{"compound": "Co4Cu5Ni", "space_group": "P2/m, No. 10", "system": "+1.6% uniaxial strain along [100]", "method": "r2SCAN meta-GGA", "longest Cu bond length in the first coordination shell [Å]": 2.588, "average lateral strain [%]": -0.435}
{"compound": "alpha′-Ag3In", "system": "+2.4% uniaxial strain along [110]", "method": "HSE06 hybrid DFT", "calculated band gap E_g [eV]": 0.00}
{"compound": "calcium silicon nitride (CaSiN2)", "space_group": "I-42d, No. 122", "expt.": "CaSiN2 (Pbca): optical gap 4.5 eV (at an unstated temperature, by diffuse reflectance)", "method": "HSE12", "calculated minimum direct band gap [eV]": 6.011, "hole eff. mass (directional harmonic avg.) [m_0]": 1.192}
{"compound": "Ba3IrO6", "space_group": "C2/m", "system": "+2.4% biaxial strain in the (010) plane", "method": "PBEsol0", "net spin moment [μ_B/atom]": 0.30}
{"compound": "NbMn2Te6", "space_group": "C2/m", "method": "PBEsol+SOC", "density of states within about 0.2 eV of the Fermi energy [states/eV per atom]": 0.520, "largest local magnetic moment (spin contribution) [μB]": 2.657, "largest magnitude of the atomic orbital moment μ_L [μB]": 0.065}
{"compound": "V2PSe2", "space_group": "R-3m", "system": "on the lattice of Ti2PSe2", "method": "rev-vdW-DF2", "net spin moment [μ_B/atom]": 0.08}
{"compound": "PbIn2SnO6", "space_group": "R-3, No. 148", "system": "at 6 GPa", "method": "PET-MAD-S 1.6 (machine-learned potential)", "mean atomic volume [Å³ per atom]": 15.0}
{"compound": "YAg2Zn", "space_group": "C2/c, No. 15", "method": "AM05", "density of states within about 0.2 eV of the Fermi energy [states/eV per atom]": 0.452}
{"compound": "RbClF6", "space_group": "R-3m, No. 166", "method": "r2SCAN meta-GGA", "formation enthalpy [eV per atom]": -1.28}
{"compound": "Ba6TiO8", "space_group": "Fm-3m, No. 225", "method": "rigid-ion Morse (force field)", "remark": "without LO-TO splitting", "highest-frequency Γ mode without LO–TO splitting [cm^-1]": 573}
{"compound": "ordered InP0.2Sb0.8", "space_group": "R3m, No. 160", "method": "PET-OMat-S (machine-learned potential)", "Hill shear modulus [GPa]": 18.47, "VRH Young's modulus [GPa]": 47.99, "c11 [GPa]": 68.42, "c12 [GPa]": 28.81, "c13 [GPa]": 20.91, "c33 [GPa]": 80.38}
{"compound": "Mn7LiCu4", "space_group": "Pmm2, No. 25", "method": "SevenNet-0 (machine-learned potential)", "remark": "without LO-TO splitting", "highest-frequency Γ mode without LO–TO splitting [cm^-1]": 503}
{"compound": "B1 aluminium nitride", "system": "-3% uniaxial strain along [110], other dimensions held", "expt.": "unstrained AlN (wurtzite, P63mc): band gap 6.2 eV (298 K)", "method": "WC", "calculated band gap E_g [eV]": 4.44}
{"compound": "HfFeRhTl", "space_group": "F-43m, No. 216", "method": "MACE-MPA-0 (machine-learned potential)", "formation enthalpy [eV per atom]": -0.19}
{"compound": "CeSi", "space_group": "Pnma", "method": "GGA-PBEsol", "longest Ce bond length in the first coordination shell [Å]": 3.163}
{"compound": "Nb3MnSi2Sn2", "space_group": "P-6m2", "method": "GGA-PBEsol", "formation enthalpy [eV per atom]": -0.20}
{"compound": "TiNiGe", "space_group": "P-62m", "system": "+1.6% biaxial strain in the (10-10) plane", "method": "HSE06 hybrid DFT", "calculated band gap E_g [eV]": 0.00}
{"compound": "Co2Pd3", "space_group": "C2/m, No. 12", "method": "MACE-MPA-0 (machine-learned potential)", "remark": "without LO-TO splitting", "highest-frequency Γ mode without LO–TO splitting [cm^-1]": 202}
{"compound": "W2MoS4Te2", "space_group": "Cm", "method": "r2SCAN+D3(BJ)", "mean atomic volume [Å³ per atom]": 20.4}
{"compound": "SbGa3P2As2", "space_group": "R3m, No. 160", "method": "r2SCAN meta-GGA", "crystallographic density D_x [g cm⁻³]": 4.731, "mean nearest-neighbour distance [Å]": 2.442, "lattice parameter a [Å]": 3.916, "unit-cell parameter c [Å]": 43.02, "mean distance d_avg of the 4 nearest atoms from the Sb site [Å]": 2.825}
{"compound": "cubic dibismuth tetroxide", "method": "HSE06 hybrid DFT", "remark": "doubtful: it includes the strain energy of another functional's geometry", "formation enthalpy [eV per atom]": -0.68}
{"compound": "CaAgBi", "space_group": "P4/nmm, No. 129", "method": "GGA-PBEsol", "density of states within about 0.2 eV of the Fermi energy [states/eV per atom]": 0.113, "Hill shear modulus [GPa]": 20.46, "VRH Young's modulus [GPa]": 53.71, "c11 [GPa]": 84.61, "c12 [GPa]": 18.41, "c13 [GPa]": 36.32}
{"compound": "Rb4NaInLi2Te4", "space_group": "I-42m, No. 121", "method": "PET-OMat-S (machine-learned potential)", "mean atomic volume [Å³ per atom]": 37.5}
{"compound": "AgF2", "space_group": "Cmce", "system": "+1% biaxial strain in the (010) plane", "method": "HSE06+D3(BJ)", "density of states within about 0.2 eV of the Fermi energy [states/eV per atom]": 0.379, "ΔE vs. the undeformed cell [meV per atom]": 1.084, "⟨σ_∥⟩ (tension positive) [GPa]": 1.261}